Calculations on the barium magnesium chloride Ba2MgCl6 (space group #19) with r2SCAN+rVV10 yield a formation energy per atom of -2.70 eV atom⁻¹.

With HSE06, we obtain for Cd3ZnO4 (space group Pmn21) a calculated Eg^dir of 1.30 eV. When Cd3ZnO4 (alloy, Fm-3m) is measured, the optical gap is 2.8 eV.

With r2SCAN+rVV10, we obtain for ZnCd3Ag8Si4Te8Se8 (space group #5) an average volume per atom of 27.5 Å^3/atom.

With r2SCAN+rVV10, we obtain for Ba5Nb3O12F (space group P63/m) a mass density of 4.97 g/cm³, an E_hull (compound itself excluded from the hull) of 56 meV/atom and an E_coh of 6.43 eV atom⁻¹.

Calculations on YCoIn5 (space group P4/mmm) with r2SCAN yield a magnetic moment of 0.00 μB per atom.

Calculations on an interstitial Fe atom in HgCu2SiTeS3 (space group #8) with the study of a defect (r2SCAN, against HSE06's band edges) yield a formation energy of the defect with the Fermi level at mid-gap, under growth conditions that favour it of 1.59 eV and a ΔEf of the interstitial (EF at mid-gap, μ of the pure element) of 1.30 eV.

With r2SCAN, we obtain for ScFe3Si2 (space group P6/mmm) a G of 105 GPa and a Young's modulus (Y) of 256 GPa.

With HSE06+D3, we obtain for the lithium zinc chloride LiZnCl3 (space group #36) a magnetic moment of 0.00 μB per atom.

With r2SCANh, we obtain for YZn8In7Al8O32 (space group C2/m) a bandgap calculated with spin–orbit coupling (SOC) of 3.31 eV, a mass density of 5.52 g/cm³ and an E_hull (compound itself excluded from the hull) of 96 meV/atom.

Calculations on the (210) surface of gadolinium indium nitride Gd3InN (space group #221) with r2SCAN yield a surface formation energy of 1.33 J m-2.

With r2SCAN, we obtain for the zirconium germanide Zr5Ge3 (space group #193) a magnetic moment of 0.00 μB per atom.

With G0W0 from r2SCAN (with r2SCAN's spin-orbit coupling added), we obtain for In2Si2O7 (space group C2/m) a calculated energy difference between the lowest direct and fundamental quasiparticle gaps (G₀W₀ including spin–orbit coupling) of 0.07 eV.

With r2SCAN, we obtain for the (10-2) intermetallic Ti3VMo surface (space group #11) a vacuum work function of 3.92 eV.

Calculations on intermetallic Fe8Ir (space group #139) with r2SCAN yield a maximum on-site magnetic moment of 2.88 Bohr magnetons, a magnetization of 2.39 T, a spin polarization ratio at the Fermi energy (absolute value) of 53 % and an energy of the lowest non-ferromagnetic order relative to the ferromagnetic state of 262 meV per magnetic atom.

Calculations on the nickel gallium telluride NiGa2Te4 (space group #164) with r2SCAN+rVV10 yield a formation energy per atom of -0.31 eV atom⁻¹.

With r2SCAN with independent particles and HSE06's gap, where absorption reaches 1 per μm, we obtain for the indium gallium telluride InGa2Te3 (space group #12) (gap: HSE06, wavelength: 589, thickness: 500) a photon energy at α = 1 × 10⁴ cm⁻¹ of 1.77 eV.